Simulation summary

AlCo (space group P213)
functional: DFT-r2SCAN
density: 5.996 g/cm³
mean distance to the nearest neighbour: 2.358 Å
lattice constant a: 4.566 Å
mean distance from the Co site to its 7 nearest neighbours: 2.447 Å
measured: AlCo (B2, Pm-3m): density = 6.14 g/cm³ (from lattice parameters)

ilmenite-type NbLiO3
functional: DFT-PBEsol
density: 4.456 g/cm³
mean distance to the nearest neighbour: 1.936 Å
lattice constant a: 5.193 Å
lattice constant c: 14.16 Å
shortest distance from Nb to another atom: 1.887 Å
measured: a = 5.212, c = 14.356 Å (powder, Powder X-ray Rietveld refinement); NbLiO3 (R3c): density = 4700 kg/m³ (single crystal, trigonal 3m)

cubic perovskite SnCsF3
functional: DFT-PBEsol
density: 4.889 g/cm³
mean distance to the nearest neighbour: 2.553 Å
lattice constant a: 4.715 Å
mean distance from the Sn site to its 6 nearest neighbours: 2.357 Å

ordered Mg0.75Zn0.25O (space group Pm-3m)
functional: DFT-PBE
density: 4.306 g/cm³
mean distance to the nearest neighbour: 2.136 Å
lattice constant a: 4.273 Å
shortest distance from Zn to another atom: 2.136 Å